DFT results

Cd2Zn3S5 in R3m was studied in PBE, where its volume per atom equals 23 Å³/atom. TaNbN in Cm, no. 8 was studied in MACE-MPA-0 (machine-learned potential), where its volume per atom equals 14 Å³/atom. Within MACE-MPA-0 (machine-learned potential), YZn2 in Fd-3m, no. 227 is found to have a volume per atom of 19 Å³/atom. Within PBE+D3, ordered In0.5Ga0.5P in Cm, no. 8 is found to have a volume per atom of 23 Å³/atom. Within PBEsol, CoAg in P-6m2 is found to have a volume per atom of 14 Å³/atom. LaLuAl2O6 in P4/nbm was studied in PBEsol, where its volume per atom equals 10 Å³/atom. Within MACE-MPA-0 (machine-learned potential), MoFe2Al in Fm-3m (remark: not the ground state) is found to have a volume per atom of 13 Å³/atom. calcite-type VBO3 (+0.5% isotropic strain within the (0001) plane) was studied in PBE, where its volume per atom equals 9 Å³/atom. Experimentally, unstrained VBO3 (R-3c) has a volume of 8.64 Å³/atom (diffraction). Within r2SCAN+rVV10, 1T-TaS2 in P-3m1, no. 164 is found to have a volume per atom of 19 Å³/atom. Measurements on TaS2 (Fmm2) find a volume of 35.06 Å³/atom (diffraction). Within PBE+D3, ordered Ge0.5Si0.5C in P-4m2, no. 115 is found to have a volume per atom of 11 Å³/atom. Within PBEsol, MoV3O8 in C2/m, no. 12 is found to have a volume per atom of 10 Å³/atom. CrW3C2N2 in Fmm2, no. 42 (-1.2% isotropic strain within the (001) plane) was studied in SevenNet-0 (machine-learned potential), where its volume per atom equals 10 Å³/atom. Within r²SCAN, Y2Al3B3N8 in Pm, no. 6 is found to have a volume per atom of 10 Å³/atom. Within PBE, MoSn3S8 in R-3m, no. 166 (+2% isotropic strain within the (0001) plane) is found to have a volume per atom of 25 Å³/atom. Within LDA, ordered Mg0.5Cd0.25Zn0.25O in P3m1, no. 156 (under 1.5 GPa pressure) is found to have a volume per atom of 12 Å³/atom. rock-salt GeS in Fm-3m was studied in LDA, where its volume per atom equals 18 Å³/atom. As measured, GeS (Pnma) has a volume of 20.48 Å³/atom (diffraction). Within PET-OMAD-S (machine-learned potential), Y5Ni2Bi in I4/mcm, no. 140 is found to have a volume per atom of 24 Å³/atom. ScBN2 in Pmn21, no. 31 was studied in MACE-MPA-0+D3(BJ) (machine-learned potential), where its volume per atom equals 9 Å³/atom. Sn2PbSi5 in Pm, no. 6 (+3.6% isotropic strain within the (001) plane) was studied in GFN1-xTB (tight binding), where its volume per atom equals 28 Å³/atom. Within PBE, PbSi5C6 in P3m1 is found to have a volume per atom of 12 Å³/atom. zinc-blende InAs in F-43m was studied in PBE, where its volume per atom equals 29 Å³/atom. Experiment gives InAs (F-43m) a volume of 27.79 Å³/atom (diffraction). La2GaAlO6 in P4/mmm was studied in PBE, where its volume per atom equals 12 Å³/atom. Within PBE, Ba2PbTiO6 in P4/mmm, no. 123 is found to have a volume per atom of 15 Å³/atom. ordered Cd0.25Hg0.25Zn0.5S in P3m1, no. 156 (P3m1-type order, 20% pairs of dissimilar atoms) was studied in SevenNet-l3i5 (machine-learned potential), where its volume per atom equals 23 Å³/atom.